Simulation summary

AlB₃As₄ (space group No. 160), under 20 GPa / r²SCAN / volume 14 Å3/atom
rock-salt CdS, +0.5% strain applied along the [111] axis / PBEsol+D3 / volume 19 Å3/atom [lab value: unstrained CdS (F-43m): volume 24.81 Å³/atom (diffraction)]
MnP-type PtSi, -1% strain applied along the [001] axis / mBEEF / volume 15 Å3/atom [lab value: unstrained PtSi (Pnma): volume 14.95 Å³/atom (diffraction)]
HgLi₄N₂ (space group No. 166) / PET-OMAD-S (machine-learned potential) / volume 11 Å3/atom
InLuY₂Mg₂ (space group No. 164) / DFT-LDA / volume 24 Å3/atom
RhCoTa (space group No. 12) / r²SCAN / volume 14 Å3/atom
tetragonal SiS₂, -3% strain applied along the [001] axis / GGA-PBEsol / volume 22 Å3/atom [lab value: unstrained SiS2 (I-42d): volume 21.34 Å³/atom (diffraction)]
MgRbSb (space group No. 129), under 1.5 GPa / r²SCAN / volume 32 Å3/atom
Pd2Mg3 (space group P-3m1) / LAK / volume 19 Å3/atom
Nb3Cu (space group Pm-3n) / mBEEF / volume 16 Å3/atom
In₃Ir₂Ta₃ (space group No. 189) / MS2 / volume 18 Å3/atom
Ba₂P (space group No. 58) / GAM / volume 47 Å3/atom
ZnBeSi₂As₄ (space group No. 82) / SCAN0 / volume 20 Å3/atom
tetragonal MoSrO₄, +4.5% (100) biaxial strain / PET-MAD-S 1.6 (machine-learned potential) / volume 15 Å3/atom [lab value: unstrained MoSrO4 (I41/a): volume 14.55 Å³/atom (diffraction)]
COTe (space group No. 160) / PET-OMat-S+D3(BJ) (machine-learned potential) / volume 26 Å3/atom
InAl3PAs3 (space group Pmm2), at 2 GPa / GGA-PBEsol / volume 23 Å3/atom
Al₂In₂P₃N (space group No. 25) / GGA-PBEsol / volume 20 Å3/atom
ordered BaI₁.₅Br₀.₅ (space group No. 115) / r²SCAN+D3(BJ) / volume 45 Å3/atom
TlAl₂Ir₃Mn₃Ta₃ (space group No. 44), -2.25% (001) biaxial strain / HISS / volume 14 Å3/atom
Pd₂RaBaO₆ (space group No. 156) / MS1 / volume 16 Å3/atom
ZnMg₅O₆ (space group No. 123), under 1.5 GPa / rigid-ion Morse (force field) / volume 9 Å3/atom
LiScO2 (space group I41/amd) / PET-OMat-S (machine-learned potential) / volume 10 Å3/atom
AlNiFeTi (space group No. 216), +3% (001) biaxial strain / GGA-PBEsol / volume 12 Å3/atom
ordered Ta₀.₅Nb₀.₅W (space group No. 6) / GGA-PBEsol / volume 16 Å3/atom